Calculated properties

WC run on InPt2Sc (space group Cmcm) finished: E_f = -0.93 eV atom⁻¹
HSE06 run on Zn3Ca3S4Te2 (space group P3m1) finished: theoretical energy gap = 0.95 eV
r2SCAN50 run on SrIn2SnO6 (space group R3) finished: theoretical energy gap = 6.58 eV
optB86b-vdW run on rutile-type ruthenia, uniaxial [100] strain of +1.5%, laterally clamped finished: N(E) within ~0.2 eV of EF = 0.612 states/eV per atom
SCAN run on ordered Mg0.4Cd0.6O (space group I4/mmm) (remark: doubtful: it includes the strain energy of another functional's geometry) finished: E_f = -1.86 eV atom⁻¹
PBEsol run on In2AgAsTe2 (space group I-4m2) finished: elastic constant C44 = 22.79 GPa, polycrystalline Poisson's ratio ν (Hill average) = 0.341, isotropic aggregate VP = 3.459 km/s, isotropic aggregate VS = 1.698 km/s, θD^el = 180.0 K
r²SCAN run on hexagonal ZrO (space group P-62m), +1.8% shear strain between [0001] and [1-100] (remark: without LO-TO splitting) finished: highest Γ-point phonon frequency = 530 1/cm
HSE06 run on ZrTaB4 (space group Immm) (remark: doubtful: it includes the strain energy of another functional's geometry) finished: E_f = -0.93 eV atom⁻¹
mBEEF run on ordered PbSi0.5Ge1.5 (space group Cm), under 6 GPa finished: theoretical energy gap = 0.00 eV
r²SCAN run on GaNbO4 (space group C2/m), -1.5% biaxial strain in the (001) plane finished: V/N = 12.2 Å³/atom; vs measured: unstrained GaNbO4 (C2): volume = 12.59 Å³/atom (diffraction)
PET-MAD-S 1.6 (machine-learned potential) run on Al2NaLiS4 (space group I-4) (remark: without LO-TO splitting) finished: highest Γ-point phonon frequency = 438 1/cm
rVV10 run on SnW2S3Se3 (space group Cm), ε_biax = -1.6% in the (001) plane finished: strain-induced change in total energy = 4.213 meV per atom, average in-plane stress (tensile positive) = -2.044 GPa
DD-r2SCANH run on CsClF (space group I4/mmm) finished: theoretical energy gap = 6.97 eV
HSE06 run on KCsS (space group P42/mmc) finished: theoretical Eg (direct) = 2.851 eV
r2SCAN+D3(BJ)-ATM+SOC run on Zn2LaBaSi2 (space group P-3m1), ε_biax = -1% in the (0001) plane finished: V/N = 23.9 Å³/atom
PET-OMat-S (machine-learned potential) run on Ga5PtZr (space group P4/mmm) finished: G_Hill = 33.54 GPa, E_Hill = 90.77 GPa, elastic constant C11 = 161.0 GPa, elastic constant C12 = 60.03 GPa, elastic constant C13 = 78.72 GPa, elastic constant C33 = 173.4 GPa
optPBE-vdW run on Zn2HgCd3Se6 (space group Cm) finished: V/N = 28.1 Å³/atom
r²SCAN run on Zn2Pt3CdMg2 (space group Immm) (remark: without LO-TO splitting) finished: highest Γ-point phonon frequency = 278 1/cm
PET-OMat-S (machine-learned potential) run on Ca4NaB3N6 (space group Im-3m) (remark: without LO-TO splitting) finished: highest Γ-point phonon frequency = 1739 1/cm
r²SCAN run on Ga2ZnAgLa (space group I-4m2) (remark: without LO-TO splitting) finished: highest Γ-point phonon frequency = 216 1/cm
PET-MAD-S 1.6+D3(BJ) (machine-learned potential) run on B2NP (space group Pmn21), +1.8% shear strain between [100] and [010] finished: strain-induced change in total energy = 1.732 meV per atom, shear stress component = 3.630 GPa
LDA (VWN) run on 1T-TaTe2 (space group P-3m1) finished: N(E) within ~0.2 eV of EF = 0.661 states/eV per atom, average vF = 4.661 10⁵ m/s
r²SCAN run on SrZrCo2 (space group P4/mmm) finished: N(E) within ~0.2 eV of EF = 0.706 states/eV per atom, average vF = 3.918 10⁵ m/s, electron spin polarization in an energy window around EF = -8.87 %, maximum spin magnetic moment on a single atom = 1.314 μB
MACE-MPA-0 (machine-learned potential) run on SrAg2Zn (space group R-3m) finished: V/N = 24.9 Å³/atom
MACE-MPA-0 (machine-learned potential) run on Ir2CaBaGe6 (space group Amm2), under 6 GPa (remark: without LO-TO splitting) finished: highest Γ-point phonon frequency = 259 1/cm
PET-OMat-S (machine-learned potential) run on Fe2MnSi (space group Fm-3m), under uniaxial strain of -0.75% in the [001] direction finished: V/N = 10.8 Å³/atom; vs measured: unstrained Fe2MnSi (Fm-3m): volume = 10.92 Å³/atom (diffraction)
HSE06 run on RuCuAl6 (space group Fm-3m) finished: E_f = -0.22 eV atom⁻¹
rev-vdW-DF2 run on ZnLa (space group Pm-3m) finished: V/N = 26.6 Å³/atom; vs measured: volume = 26.37 Å³/atom (diffraction)
LDA run on SrHOBr (space group P63mc) finished: lowest ω_opt(Γ) (< 0 if imaginary) = 36.58 1/cm
PET-OMat-S (machine-learned potential) run on MgKRbCl4 (space group I4mm) finished: elastic constant C44 = 6.88 GPa, polycrystalline Poisson's ratio ν (Hill average) = 0.291, isotropic aggregate VP = 3.805 km/s, isotropic aggregate VS = 2.065 km/s, θD^el = 223.0 K
HSE06 run on L10 CdPd finished: V/N = 17.1 Å³/atom; vs measured: volume = 16.64 Å³/atom (diffraction)
PBEsol run on Rh4Pt3Ir (space group R-3m), under 4.5 GPa (remark: without LO-TO splitting) finished: highest Γ-point phonon frequency = 245 1/cm